* (10-10)-oriented La3PdGa3Ge2 surface (space group P-62m, #189), 6.3 Å thick film: r²SCAN+SOC (remark: doubtful: it includes the strain energy of another functional's geometry) surface energy 0.9 J/m2
* Zr6SiGe5 (space group C2, #5): LDA (remark: doubtful: it includes the strain energy of another functional's geometry) formation energy -0.9 eV/atom
* BaCaAuO2Cl (space group P2/m, #10): GGA-PBEsol volume 22 Å³/atom
* BaLa3, (11-20)-cut slab, thickness t ≈ 11 Å: r²SCAN density of states within about 0.2 eV of the Fermi level 1.593 states/eV per atom
* MnGa2O4 (space group I-4, #82), Sn_{Ga} defect (site 2 of 2), 1/10 substitution: PBEsol+DMFT largest lasting moment of a d shell in the paramagnet 4.836 μB, largest instantaneous moment of a d shell 4.853 μB
* (11-20)-oriented Mg3Hf2 surface (space group R-3m, #166), 11.1 Å thick film: GGA-PBEsol surface energy 1.3 J/m2
* (010)-oriented Sr2CoReO6 surface (space group P21/c, #14), 11.0 Å thick film: GGA-PBEsol (remark: not the ground state) work function 4.4 eV
* Rb2NbCl6 (space group Fm-3m, #225), O_{Cl} defect, 1/24 substitution: HSEsol (remark: doubtful: the cells may be in different spin or electronic states, so their differences needn't come from the stated change) density of states within about 0.4 eV of the Fermi level 0.376 states/eV per atom
* (010)-oriented HfZr2MoC4 surface (space group C2/m, #12), 6.4 Å thick film: v2-sregTM work function 3.7 eV
* (100)-oriented BaAg2Ge2 surface (space group I4/mmm, #139), 9.1 Å thick film: r²SCAN+SOC surface energy 0.8 J/m2
* (110)-oriented La2H5 surface (space group I41/amd, #141), 5.8 Å thick film: GGA-PBEsol surface energy 0.9 J/m2
* Cs5CuO2Te (space group P4/mmm), Hg substituting for Cu, 1 in 4: r²SCAN lattice constant a 6.000 Å, lattice constant c 9.648 Å, mean distance from the doped site to its 2 nearest neighbours 1.971 Å, change in volume per atom 2.089 %
* Mg3TiRh4 (space group P4/mmm, #123), Ti_{Mg}^0 defect (site 2 of 3), vs. pure elements, 32 atoms/cell: GGA-PBEsol formation energy -1.7 eV
* Ba4SrCa2 (space group R-3m, #166): GGA-PBEsol density of states within about 0.4 eV of the Fermi level 1.365 states/eV per atom, shear modulus (Hill average) 6.94 GPa, Young's modulus (Hill average) 17.34 GPa, elastic constant C11 24.80 GPa, elastic constant C12 6.23 GPa, elastic constant C13 3.07 GPa
* ZrTi3Ta6Si8 (space group P1, #1): r²SCAN+SOC (remark: doubtful: it includes the strain energy of another functional's geometry) formation energy -0.7 eV/atom
* Fe2RuSn3 (space group Imma): HSE net magnetic moment 1.0 μB/atom
* (100)-oriented CaIrGa3 surface (space group I4mm, #107), 6.3 Å thick film: r²SCAN+SOC density of states within about 0.2 eV of the Fermi level 0.492 states/eV per atom
* Y6SbP2S3 (space group C2/m), Te substituting for P, 12.5% Te: r²SCAN+SOC density of states within about 0.4 eV of the Fermi level 0.329 states/eV per atom
* (0001)-oriented VPd3 surface (space group P63/mmc, #194), 8.8 Å thick film: LDA net magnetic moment 0.2 μB/atom
* Al5N4P (space group I-4m2, #119), P_{N}^0 defect (site 1 of 2), vs. pure elements, 50 atoms/cell: PET-OMat-S (machine-learned potential) formation energy 2.5 eV
* Ti2TaGe6 (space group C222, #21): GGA-PBEsol bulk modulus 141 GPa
* Sc6IrAs2 (space group P-62m, #189): HSE theoretical band gap 0.0 eV
* (110)-oriented SrSiAs2 surface (space group I-42d, #122), 10.1 Å thick film: PBEsol+D3(BJ) ionization energy 4.3 eV
* (001)-oriented Rh8Ni surface (space group I4/mmm, #139), 7.5 Å thick film: r²SCAN+SOC work function 5.1 eV
* Mg6Pt5Au (space group P2/m), neutral Au-on-Mg antisite (next to 2 Au, 4 Mg and 6 Pt), 24-atom cell: r²SCAN+rVV10 density of states within about 0.4 eV of the Fermi level 0.224 states/eV per atom
* Na3BS3 (space group C2/c, #15): HSE lattice constant a 11.86 Å, lattice constant b 6.671 Å, lattice constant c 8.411 Å; vs measured: a = 11.853, b = 6.664, c = 8.406 Å (on the paper's own axes)
* BaMgCu2 (space group P63/mmc, #194), Ag_{Cu} defect, 1/16 substitution: optB86b-vdW (remark: doubtful: it includes the strain energy of another functional's geometry) substitution energy -0.3 eV
* InGa3P3As (space group Cm, #8), S_{P} defect (site 2 of 4), 1/12 substitution: LDA (remark: doubtful: it includes the strain energy of another functional's geometry) substitution energy 0.2 eV
* Ga7Al3 (space group C2/m): r²SCAN formation energy 0.1 eV/atom
* Ga5AlSb6 (space group Pm, #6), Ga_{Sb}^0 defect (site 2 of 6), vs. pure elements, 24 atoms/cell: r²SCAN+SOC (remark: doubtful: it includes the strain energy of another functional's geometry) formation energy 1.4 eV
* RhCu2Al3 (space group P4/mmm, #123), Ge_{Al} defect (next to 6 Al, 4 Cu and 4 Rh), 1/12 substitution: GGA-PBEsol substitution energy 1.3 eV
* (11-20)-oriented Tl2CrF6 surface (space group P-3m1, #164), 8.7 Å thick film: HISS largest spin moment on one atom 1.756 μB